Simulation summary

| Compound | Symmetry | System | Functional | Remark | Result | experiment |
|---|---|---|---|---|---|---|
| BiSbTe3 | C2/m | - | DFT-r2SCAN | - | calculated max. energy gap near E_F 0.232 eV; calculated HOMO-LUMO energy gap ΔE_HL 0.232 eV | - |
| TiTaRu4Al2 | R-3m | (11-20) surface, 10.7 Å film | DFT-PBEsol | - | surface energy γ 2.74 J/m^2 | - |
| hexagonal sodium bismuthide(0001) surface | No. 194 | 14.4 Å film | DFT-PBEsol | - | average nearest-neighbor distance ⟨d_NN⟩ 3.150 angstrom; distance between the top and bottom atomic planes of the slab 12.60 angstrom; shortest interatomic distance 3.122 angstrom | - |
| ZnCdSeTe | No. 156 | - | DFT-PBEsol | - | volume 28.1 Å^3/atom | - |
| Al2Cu3Ni3(11-20) surface | No. 166 | 8.1 Å film | DFT-PBE | - | average nearest-neighbor distance ⟨d_NN⟩ 2.442 angstrom; distance between the top and bottom atomic planes of the slab 6.241 angstrom; shortest interatomic distance 2.380 angstrom | - |
| fcc ruthenium(311) surface | - | 6.9 Å film | optB88-vdW | - | D(E) averaged from about 0.2 eV below to about 0.2 eV above E_F 1.553 states/eV per atom | - |
| PtNiSi2 | Pmn21 | (100) surface, 7.0 Å film | DFT-r2SCAN | - | workfunction 4.92 eV | - |
| cubic NaTaO3 | Pm-3m | - | DFT-PBE | - | a-axis lattice constant 3.980 angstrom; theoretical density 6.634 g/cm3; average nearest-neighbor distance ⟨d_NN⟩ 2.155 angstrom; average distance from Ta to its 6 nearest neighbors 1.990 angstrom | a = 3.89 Å (E2_1 (perovskite type)); NaTaO3 (perovskite type, Pnma): density = 7.119 g/cm³ (X-ray cell volume) |
| chalcopyrite copper indium telluride(110) surface | - | 4.4 Å film | DFT-PBEsol | - | calculated lowest direct band-gap energy E_dir 1.033 eV | bulk CuInTe2 (I-42d): band gap = 1.06 eV |
| SnSiO4 | Immm | - | DFT-PBE | - | theoretical density 5.649 g/cm3; average nearest-neighbor distance ⟨d_NN⟩ 1.851 angstrom; a-axis lattice constant 6.459 angstrom; b 6.489 angstrom; cell parameter along the c axis 11.83 angstrom; average distance from Si to its 6 nearest neighbors 1.862 angstrom | - |
| cotunnite-type strontium hydride(001) surface | - | 18.0 Å film | RPBE | doubtful: it includes the strain energy of another functional's geometry | surface energy γ 0.43 J/m^2 | - |
| SrF2 (strontium fluoride) | - | thin film exposing the (110) face, about 8 Å thick, with Pb for the outermost Sr | HSE06@PBE | - | electron affinity χ 1.49 eV | - |